Fe4Co3Ni (Cmmm, no. 65); r²SCAN; cell volume per atom 11.4 A^3/atom
NaLaSn2O6 (Fm-3m, no. 225); r²SCAN; cell volume per atom 13.1 A^3/atom
GeSi2C2Sn (Cm, no. 8), -0.75% biaxial strain in the (100) plane; DFT-LDA; cell volume per atom 14.4 A^3/atom
ordered Ga0.5Al0.5P (P3m1, no. 156), +1.2% biaxial strain in the (11-20) plane; SevenNet-l3i5 (machine-learned potential); cell volume per atom 21.2 A^3/atom
Cd4PTe2Br (Pmm2, no. 25), +0.8% uniaxial strain along [100]; GGA-PBE; cell volume per atom 34.1 A^3/atom
CaHf4O8 (R-3m, no. 166); GGA-PBEsol; cell volume per atom 14.7 A^3/atom
RuCu (P3m1, no. 156); MACE-MPA-0 (machine-learned potential); cell volume per atom 13.1 A^3/atom
NbRuSi (F-43m, no. 216); r2SCAN+rVV10; cell volume per atom 16.9 A^3/atom
Sc2InAlO6 (P-6m2); GGA-PBEsol; cell volume per atom 11.7 A^3/atom
Sc2In3Al2N7 (R3m, no. 160), +1.5% uniaxial strain along [0001]; r²SCAN; cell volume per atom 11.2 A^3/atom
Ba3SrZr2O8 (Amm2, no. 38), -1.5% uniaxial strain along [001]; r²SCAN; cell volume per atom 16.5 A^3/atom
Pb2ZrGeO6 (I4mm, no. 107), Amm2 order with 100% unlike pairs; SevenNet-0+D3(BJ) (machine-learned potential); cell volume per atom 12.9 A^3/atom
BaTiInSi2 (Cmmm, no. 65); PET-OMat-S (machine-learned potential); cell volume per atom 23.6 A^3/atom
TiSeTe (P-3m1, no. 164), -1% biaxial strain in the (0001) plane; PBE+D3(BJ); cell volume per atom 23.3 A^3/atom
BiIr2NbS8 (Pmn2_1, no. 31); PBE+D3(BJ); cell volume per atom 19.9 A^3/atom
VW2NbS8 (Pmm2); PBE+D3(BJ); cell volume per atom 17.5 A^3/atom
YAg3C (Pm-3m); GGA-PBEsol; cell volume per atom 17.0 A^3/atom
chalcopyrite copper indium diselenide, at 0.5 GPa; GGA-PBE; cell volume per atom 25.2 A^3/atom; vs experiment: CuInSe2 (I-42d) at ambient pressure: volume = 24.26 Å³/atom (diffraction)
L12 CuPt3; GGA-PBEsol; cell volume per atom 14.2 A^3/atom
MnFe2Co9 (P4/mmm, no. 123); PET-OMat-S (machine-learned potential); cell volume per atom 11.0 A^3/atom
Ga3PAs2 (P3m1, no. 156), +0.75% biaxial strain in the (0001) plane; GGA-PBE; cell volume per atom 23.0 A^3/atom
D023 zirconium trialuminide; r²SCAN; cell volume per atom 17.2 A^3/atom; vs experiment: volume = 17.28 Å³/atom (diffraction)
SrCaFeNbO6 (F-43m, no. 216), at 5 GPa; PET-OMat-S (machine-learned potential); cell volume per atom 11.8 A^3/atom
Si3Ge3N8 (R3); GGA-PBEsol; cell volume per atom 10.5 A^3/atom